Computed values

[PBEsol] Pd1 Zn1 (Pmmn): mean density of states in a window of roughly ±0.2 eV centred on E_F = 0.323 states/eV per atom, mean Fermi velocity ⟨v_F⟩ = 8.403 10⁵ m/s, Hill shear modulus = 33.54 GPa, aggregate Young's modulus Y (VRH) = 93.63 GPa, Hill-averaged Poisson ratio = 0.396, longitudinal sound velocity v_l (polycrystalline) = 4.376 km/s
[GAM] Ag2 Se2 Sn1 Te1 (Cmc2_1), pressure: 1.5 GPa: volume = 31.7 A^3/atom
[vdW-DF] Mg2Zn4Se5S (P1): conduction-band effective mass = 0.15 m_e
[r2SCAN+D3(BJ)] W3VSe8 (P-6m2), +0.8% biaxial strain in the (10-10) plane: largest local spin magnetic moment μ_spin = 1.080 μB
[HISS+SOC] Ge3 Nb2 Zr2 (C2/m), biaxially strained by +0.75% in the (001) plane: theoretical band gap = 0.00 eV
[HSE06] Mg1 O3 V1 (R-3), moments aligned ferromagnetically: net spin moment = 0.20 μB per atom
[optB88-vdW] Bi2 Mn6 P1 (P-62m), alternating spin-up and spin-down (0001) planes (remark: doubtful: it includes the strain energy of another functional's geometry): energy relative to the FM-initialized state = 94.22 meV per Mn atom
[PBEsol] Ca2 Co1 Ru1 Sn4 (Amm2), biaxially strained by +1% in the (001) plane: mean density of states in a window of roughly ±0.2 eV centred on E_F = 0.529 states/eV per atom, E_strain = 2.311 meV/atom, mean in-plane stress σ_∥ (positive = tensile) = 1.713 GPa
[HSE06] B1 Cd1 Cl2 Cs1 O3 Zn1 (R3): volume = 25.3 A^3/atom
[r2SCAN+rVV10] Bi2 Cl8 Hg3 S2 (C2/m), biaxially strained by +0.8% in the (100) plane: theoretical band gap = 3.33 eV [experiment: unstrained Bi2 Cl8 Hg3 S2 (C2/m): band gap 3.26 eV (optical measurement)]
[r2SCAN+D3(BJ)] C3H6N6O5 (P2_1/c), pressure: 6 GPa: hole conductivity effective mass (directional harmonic mean) = 5.031 m_e
[HSE06] Se10 Sn2 Ti1 Zr2 (P3m1) (remark: doubtful: it includes the strain energy of another functional's geometry): heat of formation = -1.02 eV atom⁻¹
[optB88-vdW+U] C8H12Cl4N4O2V2 (P-1): net spin moment = 0.06 μB per atom
[SevenNet-l3i5 (machine-learned potential)] Os1 P1 Sb1 (Pmn2_1) (remark: without LO-TO splitting): highest Γ-point phonon frequency = 409 1/cm
[HISS] 15R-ZnS (R3m): theoretical minimum direct energy gap = 3.956 eV, ΔE (vs. P3m1 phase) = 0.55 meV/atom [experiment: ZnS (sphalerite, F-43m): band gap 3.7 eV (0 K)]
[r²SCAN] Bi1 F6 K1 Mg1 (P312), pressure: 3 GPa: conduction-band effective mass = 1.38 m_e
[r²SCAN] Ge1 In4 O14 Si3 (R-3m): volume = 9.8 A^3/atom
[HLE17] F1 I1 Te1 Zr1 (R3m), in the unit cell of ZrTeHI: hole conductivity effective mass (directional harmonic mean) = 0.697 m_e
[M05-2X] AgNiRhCl6 (P-31m): net spin moment = 0.22 μB per atom
[vdW-DF2] Mg2 O5 Y2 (P6_3/mmc) (remark: doubtful): conduction-band effective mass = 0.43 m_e
[PET-OMat-S (machine-learned potential)] TiAl8 (I4/mmm): bulk elastic modulus = 89 GPa
[PBEsol] In4 Se8 Sn1 (R3m): theoretical band gap = 0.00 eV
[HSE06+D3] Br1 C3 N1 (P2_1/m), pressure: 4 GPa: theoretical band gap = 4.17 eV
[HSE06] CaPt2AlSi (P4/nmm) (remark: doubtful: it includes the strain energy of another functional's geometry): heat of formation = -1.10 eV atom⁻¹